Simulation summary

| Formula | Symmetry | Case | Method | Volume [Å³ per atom] | experiment |
|---|---|---|---|---|---|
| In2BiSbS2 | Cm, No. 8 | under uniaxial strain of -2% in the [010] direction | SevenNet-0+D3(BJ) (machine-learned potential) | 27.2 | - |
| LaCoP | I4_1md, No. 109 | biaxial ε∥ = -1.6%, (001) plane | r2SCAN | 18.5 | - |
| Ca4Au2AsP | P2/m, No. 10 | - | HISS | 28.0 | - |
| NiCuAl2 | R3m, No. 160 | - | optB86b-vdW | 13.0 | - |
| TaVCrRu | P4mm, No. 99 | - | HSE06 | 13.8 | - |
| La4Hg3Zn | P4/mmm, No. 123 | under 8 GPa | PET-OMat-S (machine-learned potential) | 25.5 | - |
| Cs3Ag2Cl2Br3 | I4/mmm | - | HSE06 | 38.3 | - |
| CaHOF | Pmn2_1, No. 31 | - | r2SCAN | 12.1 | - |
| NaTaOCl4 | C2, No. 5 | biaxial ε∥ = -2.4%, (100) plane | r2SCAN+D3(BJ) | 21.6 | - |
| YSc2InN4 | I4/mmm | -1% uniaxial strain along [110] | PBEsol | 12.3 | - |
| ZnTiN2 | P3m1, No. 156 | - | PET-OMAD-S (machine-learned potential) | 10.4 | - |
| Ti2Pt2Ni2InAl | P-4m2, No. 115 | under 6 GPa | vdW-DF3-opt2 | 14.2 | - |
| Y3LuCo4C4 | I-42m, No. 121 | - | r2SCAN | 14.9 | - |
| Ta | Im-3m, No. 229 | under uniaxial strain of +1.2% in the [111] direction | r2SCAN+SOC | 18.1 | unstrained Ta (Im-3m): volume = 18.01 Å³/atom (diffraction) |
| K2HfF4BrCl | Cm | - | r2SCAN+SOC | 21.6 | - |
| V2Si | I4/mcm, No. 140 | - | r2SCAN | 13.1 | - |